Simulation summary

compound & space group & system & functional & result & observed \\
\hline
triclinic Ag$_4$Hg$_3$Sn$_2$Se$_9$ & #1 & - & r²SCAN & ρ$_{calc}$ 6.55 g/cm^3; ΔE vs. competing phases 19 meV/atom; atomisation energy per atom 2.61 eV/atom & - \\
tetragonal PuPd$_2$Si$_2$ & #139 & (101) face & r²SCAN & surface energy γ 1.57 J m-2 & - \\
orthorhombic TaNiGe & #62 & - & GGA-PBEsol & E$_{form}$ -0.50 eV/atom & - \\
tetragonal LaCo$_8$Si$_5$ & #140 & - & r²SCAN & lowest formation energy of an A$_B$ + B$_A$ antisite defect pair -0.10 eV & - \\
CaCdSi2P4 & I-4 & - & r²SCAN & atomic volume 21.9 Å^3/atom & - \\
tetragonal Hf$_2$TiN$_3$ & #139 & F interstitial defect ($\mathrm{F_{i}}$) & r²SCAN & volume occupied by a single inserted F atom 11.1 Å3; ΔM$_{tot}$ of the cell on adding one F atom 0.00 μ_B & - \\
monoclinic BaW$_2$O$_6$ & #12 & gap: G0W0 & the Bethe-Salpeter equation (on r2SCAN's bands) & BSE-calculated electron–hole binding energy of the lowest-lying spin-singlet exciton 1.140 eV; E(first bright exciton) − E(S$_1$) 228 meV; E(first non-dark singlet) − E(S$_1$) 228 meV; first bright exciton's total oscillator strength 0.21 per nm³; lowest bright exciton oscillator strength for optimally polarised light 0.6 per nm³; singlet–triplet energy gap ΔE$_{ST}$ 370.9 meV & - \\
cubic Cu & #221 & spin-restricted & r²SCAN & theoretical band gap 0.00 eV & Cu (Fm-3m): band gap 0 eV (a metal, no gap) \\